Simulation summary

CoNaRb₂H₆ (P3̄m1) by mBJ -> onset of strong absorption (10 per μm) 5.800 eV, reflectance at 589 nm 4.673 %, refractive index at 589 nm 1.552, extinction coefficient at 589 nm 0.000, refractive index at 193 nm 1.664, extinction coefficient at 193 nm 1.690
CrNiCo4Al2 (R-3m) by HSE -> density of states within about 0.2 eV of the Fermi level 0.300 states/eV per atom, spin polarisation near the Fermi level 25.58 %, largest spin moment on one atom 3.227 μB
Mg2SiGeP2As2 (P1), P1 order with 50% unlike pairs by PBEsol+D3(BJ) (remark: doubtful: it includes the strain energy of another functional's geometry) -> formation energy -0.25 eV/atom
Pt₇CoGe₄ (Pm), (001)-plane biaxial strain: +2% by GGA-PBEsol -> volume 14.9 Å³/atom
C₂As₂F₁₂N₂Te₄ (P2₁/c), P = 2 GPa by HISS -> calculated smallest direct gap 2.078 eV
Zn₂SeO (P4̄m2) by HSE -> density 5.633 g/cm³, mean distance to the nearest neighbour 2.184 Å, lattice constant a 3.727 Å, lattice constant c 9.579 Å, mean distance from the O site to its 4 nearest neighbours 2.051 Å
γ-AlTi, under uniaxial strain of -1% in the [001] direction by EAM (force field) -> energy relative to the unstrained cell 0.663 meV/atom, uniaxial stress, positive in tension -1.239 GPa
Al₅BNP₃As₂ (Pm) by PET-OMAD-S (machine-learned potential) -> volume 17.5 Å³/atom
C2H6Hg2O6S2 (C2/c) by HSE06+D3(BJ) -> calculated band gap 4.33 eV
orthorhombic SiSe₂, (001)-plane biaxial strain: -3% by DFT-LDA (remark: without LO-TO splitting) -> highest zone-center phonon 500 cm-1 [measured: unstrained SiSe2 (bulk chain structure of edge-sharing tetrahedra, Ibam): highest zone-centre phonon 515 cm⁻¹ (Raman)]
LiGeBiTe₃ (P3m1) by DFT-LDA -> volume 27.1 Å³/atom
MnNb₂Zr (P4/mmm), under uniaxial strain of +4.5% in the [110] direction by r²SCAN -> lattice constant a 3.112 Å, density 7.903 g/cm³, mean distance to the nearest neighbour 2.691 Å, shortest distance from Nb to its first shell of neighbours 2.587 Å, longest distance from Nb to its first shell of neighbours 3.117 Å, mean transverse strain -1.915 %